{"compound": "MgSc2SnO6", "space_group": "R3", "system": "Zn substituting for Mg, 1 in 4", "method": "r²SCAN+D3(BJ)", "energy of substitution [eV]": 3.0}
{"compound": "Sr2NiCuP2", "space_group": "P-6m2", "system": "neutral P interstitial (P_i), simulation box of 24 atoms", "method": "r2SCAN meta-GGA", "largest atomic shift in the host crystal [Å]": 1.005}
{"compound": "NaH2I", "space_group": "P21/m", "system": "freestanding sheet, 2-layer-thick film", "method": "HSE06+D3", "remark": "doubtful: the cell may not be fully relaxed", "distance between the outermost atomic planes [Å]": 17.62, "average interlayer spacing [Å]": 9.508}
{"compound": "SrNbO3", "space_group": "Pnma", "method": "DFT-LDA", "calculated energy band gap [eV]": 0.0}
{"compound": "CdZnS2", "space_group": "Pna21", "system": "(110) slab, d_slab = 10.3 Å", "method": "r²SCAN+SOC", "remark": "doubtful: it includes the strain energy of another functional's geometry", "E_surf [J/m²]": 0.7}
{"compound": "Mg3HfPd4", "space_group": "P4/mmm", "system": "(110) slab, d_slab = 9.2 Å", "method": "PET-OMat-S (machine-learned potential)", "E_surf [J/m²]": 1.1}
{"compound": "brownmillerite Sr2In2O5", "space_group": "Ima2", "system": "O-site S (S_O) (site 1 of 3), 1/20 substitution", "method": "r2SCAN meta-GGA", "unit-cell parameter a [Å]": 16.22, "b lattice parameter [Å]": 6.065, "unit-cell edge length c [Å]": 5.884, "average distance from the dopant site to its 2 nearest neighbors [Å]": 2.459, "atomic volume change ΔΩ/Ω0 [%]": 2.458}
{"compound": "Ga2Al3O8", "space_group": "C2/m", "system": "(100) slab, d_slab = 13.5 Å", "method": "r2SCAN meta-GGA", "density of states N(E) averaged over approximately EF ± 0.2 eV [states/eV per atom]": 0.559}
{"compound": "ZnO", "space_group": "R3m", "system": "(11-20) surface, 4.8 Å film", "method": "HSE06 hybrid DFT", "conduction band minimum below the vacuum level [eV]": 3.7, "measured": "ZnO (P63mc): electron affinity 4.38 eV ((11-20) face)"}
{"compound": "LaYBi2", "space_group": "R-3m", "system": "neutral Li in an interstitial position (Li_i), simulation box of 28 atoms", "method": "N12", "density of states N(E) averaged over approximately EF ± 0.4 eV [states/eV per atom]": 0.275}
{"compound": "strontium aluminum niobate", "space_group": "I4/m", "system": "O-site Cl (Cl_O) (site 1 of 2), 1/24 substitution", "method": "DFT (PBEsol)", "energy of substitution [eV]": 4.8}
{"compound": "Ca2AgAuPb4", "space_group": "P-4m2", "method": "BEEF-vdW", "remark": "doubtful: it includes the strain energy of another functional's geometry", "energy of mixing ΔE_mix (reference states: CaAgPb2 and CaAuPb2, both in space group P4/nmm) [meV/atom]": 0.052}
{"compound": "Sn2InSbTe5", "space_group": "P21", "system": "sheet, 2 layers", "method": "rev-vdW-DF2", "remark": "doubtful: differences from other cells or methods may come from unequal k-meshes, smearings or other settings", "conduction-band effective mass [m_e]": 0.23}
{"compound": "TiVMoCo", "space_group": "P4mm", "method": "r2SCAN meta-GGA", "calculated energy band gap [eV]": 0.0}
{"compound": "Y3RhGa3Si2", "space_group": "P-62m", "method": "PET-OMat-S (machine-learned potential)", "B0 [GPa]": 91}
{"compound": "Mg2TiSiN4", "space_group": "Pmn21", "method": "r2SCAN meta-GGA", "conduction-band effective mass [m_e]": 1.50}
{"compound": "Ta2W3", "space_group": "P4/mmm", "system": "(110) surface, 9.0 Å film", "method": "HSE06 hybrid DFT", "calculated energy band gap [eV]": 0.0}
{"compound": "LaPtGa2Al", "space_group": "Imm2", "method": "HSE06 hybrid DFT", "calculated energy band gap [eV]": 0.0}
{"compound": "CaBi2O6", "space_group": "P42/mnm", "method": "HISS", "calculated largest eigenvalue gap in the neighborhood of the Fermi level [eV]": 1.605, "calculated occupied-unoccupied gap [eV]": 1.605}
{"compound": "HfSeH2", "space_group": "R-3m", "method": "rev-vdW-DF2", "conduction-band effective mass [m_e]": 0.46}
{"compound": "1T-HfTe2", "space_group": "P-3m1", "system": "Sb substituting for Hf, 1 in 9", "method": "N12", "remark": "doubtful: it includes the strain energy of another functional's geometry", "energy of substitution [eV]": 2.6}
{"compound": "Al2AsSb", "space_group": "Amm2", "system": "(010) surface, 8.1 Å film", "method": "DFT (PBEsol)", "density of states N(E) averaged over approximately EF ± 0.2 eV [states/eV per atom]": 0.425}
{"compound": "Ti5Pd", "space_group": "P4/mmm", "system": "(110) slab, d_slab = 4.1 Å", "method": "HSE12s", "density of states N(E) averaged over approximately EF ± 0.2 eV [states/eV per atom]": 0.789}
{"compound": "MnFeAl2", "space_group": "Fm-3m", "system": "(110) slab, d_slab = 8.2 Å", "method": "HSE06 hybrid DFT", "density of states N(E) averaged over approximately EF ± 0.2 eV [states/eV per atom]": 0.280, "spin polarization near EF [%]": -12.90, "highest spin moment of any atom [μ_B]": 3.754}
{"compound": "wurtzite-stannite copper zinc silicon selenide", "system": "Si-site In (In_Si), 1/4 substitution", "method": "DFT (PBEsol)", "energy of substitution [eV]": 0.1}
{"compound": "cobalt monoselenide", "space_group": "R3m", "method": "SOGGA", "density of states N(E) averaged over approximately EF ± 0.4 eV [states/eV per atom]": 0.894}
{"compound": "Sr2Ag4Te3S", "space_group": "Amm2", "method": "BEEF-vdW", "E_f [eV/atom]": -0.7}
{"compound": "ZrNbO4", "space_group": "I41md", "system": "(110) slab, d_slab = 4.8 Å", "method": "r2SCAN meta-GGA", "density of states N(E) averaged over approximately EF ± 0.2 eV [states/eV per atom]": 0.215}
{"compound": "BaTiV2O8", "space_group": "C2/m", "method": "HISS", "calculated largest eigenvalue gap in the neighborhood of the Fermi level [eV]": 4.558, "calculated occupied-unoccupied gap [eV]": 4.558}
{"compound": "Rb2LiMnH6", "space_group": "P-3m1", "method": "r2SCAN meta-GGA", "E_f [eV/atom]": -0.3}
{"compound": "Fe5Co3B4", "space_group": "Amm2", "method": "r2SCAN meta-GGA", "density of states N(E) averaged over approximately EF ± 0.4 eV [states/eV per atom]": 0.547, "spin polarization near EF [%]": -53.96, "highest spin moment of any atom [μ_B]": 2.635}
{"compound": "dipalladium silicide", "space_group": "Fm-3m", "system": "(311) slab, d_slab = 11.9 Å", "method": "HSE06 hybrid DFT", "density of states N(E) averaged over approximately EF ± 0.2 eV [states/eV per atom]": 0.250}